Calculations on TiTaSi2 (space group Pmm2) (at 2.5 GPa) with PBE yield a density of states N(E) averaged over approximately EF ± 0.4 eV of 0.531 states/eV per atom.
With PET-OMAD-S (machine-learned potential), we obtain for B₂InN₂P (space group P3m1, no. 156) an enthalpy of formation of -0.01 eV/atom.
With PBE, we obtain for Sc3InN4 (space group Cmmm) (-2.4% biaxial strain in the (001) plane) a conduction-band effective mass of 0.30 m_e.
With PET-OMAD-S (machine-learned potential), we obtain for Al₆As₂N₃P (space group Cm, no. 8) a mean atomic volume of 15.3 Å³ per atom.
With TPSS, we obtain for Fe₅GeNiSn (space group Amm2, no. 38) a density of states N(E) averaged over approximately EF ± 0.2 eV of 0.615 states/eV per atom, a spin polarization near EF of -10.20 % and a largest local magnetic moment (spin contribution) of 2.394 Bohr magnetons.
Calculations on Ba₂F₁₂TaY (space group C222, no. 21) (-2% uniaxial strain along [010]) with AM05 (remark: doubtful) yield a harmonic average of the effective mass of holes over crystal directions of 6.341 m_e.
With HSE06@PBE, we obtain for a 2D sheet of BiInSb₄Se₆Te₃ (remark: doubtful) an ionisation energy of 5.56 eV.
When unstrained AlSb (phase not stated) is measured, the smallest direct gap is 2.3 eV (298 K, at zone centre). With GW (G₀W₀@PBEsol), we obtain for wurtzite AlSb (space group P6₃mc, no. 186) (-1.5% biaxial strain in the (0001) plane) a calculated Eg^dir of 1.848 eV.
Calculations on Pb₄Se₅Sn (space group I4/mmm, no. 139) with HSEsol yield a calculated Eg^dir of 0.300 eV.
With WC, we obtain for HfNTa (space group Pm, no. 6) a density of states N(E) averaged over approximately EF ± 0.4 eV of 0.368 states/eV per atom.
Calculations on GeSi₂ (space group C2/m, no. 12) (-3% uniaxial strain along [100]) with GFN1-xTB (tight binding) yield an E_strained − E_unstrained of 6.726 meV atom⁻¹ and a uniaxial normal stress (compression negative) of -3.120 GPa.
Calculations on Pb2TiSnO6 (space group Pmm2) (+3.38% shear strain between [100] and [001]) with r2SCAN yield a calculated energy gap of 2.70 eV.
Calculations on Mg3Zn5S8 (space group Pm) with r2SCAN yield a harmonic average of the effective mass of holes over crystal directions of 0.539 m_e.
In the lab, TaVO5 (Pnma) shows a volume of 16.19 Å³/atom (diffraction). Calculations on TaVO5 (space group Cmmm) with PBE yield a mean atomic volume of 17.6 Å³ per atom.
With revPBE, we obtain for MoN₂Ti (space group P6₃/mmc, no. 194) (+2% biaxial strain in the (0001) plane) a density of states N(E) averaged over approximately EF ± 0.2 eV of 0.632 states/eV per atom.
Calculations on AuGaTe₂ (space group P3m1, no. 156) (-1% biaxial strain in the (0001) plane) with optB88-vdW yield a density of states N(E) averaged over approximately EF ± 0.2 eV of 0.380 states/eV per atom, an E_strained − E_unstrained of 1.872 meV atom⁻¹ and an average in-plane stress (tensile positive) of -0.802 GPa.
Calculations on InGa3Te4 (space group P3m1) with SevenNet-l3i5+D3(BJ) (machine-learned potential) yield a K0 of 28 GPa.
With PBEsol, we obtain for Co₅NiTa₂Ti₂ (space group P4mm, no. 99) (+2% uniaxial strain along [001]) a mean atomic volume of 12.7 Å³ per atom.
As measured, PbSnO3 (Fd-3m) at ambient pressure has a band gap of 2.8 eV (powder, UV-vis diffuse reflectance). With rVV10, we obtain for cubic perovskite PbSnO3 (space group Pm-3m) (at 5 GPa) a calculated Eg^dir of 2.342 eV.
As measured, unstrained AlCuO2 (R-3m) has an electronic permittivity of 3.6 (single crystal, along c, refractive index from interference fringes). Calculations on 2H delafossite AlCuO₂ (+1.2% biaxial strain in the (0001) plane) with r2SCAN yield a lowest q = 0 optical phonon frequency ν_opt (minus sign if imaginary) of 76.14 cm⁻¹ and a mean high-frequency relative permittivity of 5.178.
With r2SCAN, we obtain for AlGaIn₆S₈ (space group Amm2, no. 38) (+2.4% biaxial strain in the (010) plane, other dimensions held) an E_strained − E_unstrained of 5.919 meV atom⁻¹ and an average in-plane stress (tensile positive) of 1.518 GPa.
Calculations on S₆Sn₂Ti (space group P3̄m1, no. 164) (on the lattice of TiSn2Se6) with LDA yield a calculated Eg^dir of 0.479 eV.
With HSE06@PBE, we obtain for W2MoO9 (space group P-3m1) (-0.75% biaxial strain in the (0001) plane) a calculated Eg^dir of 2.164 eV.
With PBEsol, we obtain for Cd₂S₂SeSn (space group Imm2, no. 44) an enthalpy of formation of -0.48 eV/atom.
With PBEsol, we obtain for O₄ScTa (space group P2₁, no. 4) (on the lattice of YTaO4) a calculated Eg^dir of 3.343 eV.
In the lab, SrSnO3 (Pnma) shows an optical gap of 3.88 eV (298 K, direct allowed, undoped sample, UV-visible absorption). With GW (G₀W₀@PBE), we obtain for cubic SrSnO3 (space group Pm-3m) a calculated energy gap of 2.99 eV.
In experiments on unstrained LuVO4 (I41/amd), the highest zone-centre phonon is 900 cm⁻¹ (single crystal, polarized micro-Raman spectroscopy). With r2SCAN, we obtain for zircon-type LuVO4 (space group I41/amd) (+4.5% uniaxial strain along [001]) (remark: without LO-TO splitting) a highest Γ-point phonon frequency of 911 cm⁻¹.
With HSE06, we obtain for HfZrO4 (space group P-4m2) a calculated Eg^dir of 6.040 eV.
With PBEsol, we obtain for CNTiV (space group P4/mmm, no. 123) (+3% uniaxial strain along [001], other dimensions held) a density of states N(E) averaged over approximately EF ± 0.2 eV of 0.555 states/eV per atom, a mean Fermi speed of 4.702 10⁵ m/s and a uniaxial normal stress (compression negative) of 18.03 GPa.
In the lab, Al0.25Ga0.75N (alloy) shows an optical gap of 4.2 eV (film, nanostructure, 10 K, approximate absorption edge, waveguide layer in GaN quantum dot heterostructure, photoluminescence excitation). Calculations on AlGa₃N₄ (space group P3m1, no. 156) with HSE06@PBE yield a calculated energy gap of 3.65 eV.
When Au (Fm-3m) at ambient pressure is measured, the volume is 16.88 Å³/atom (293 K, diffraction). Calculations on fcc Au (at 16 GPa) with EAM (force field) yield a mean atomic volume of 15.6 Å³ per atom.
With PBE, we obtain for Co₃Rh (space group P6̄m2, no. 187) an enthalpy of formation of 0.05 eV/atom.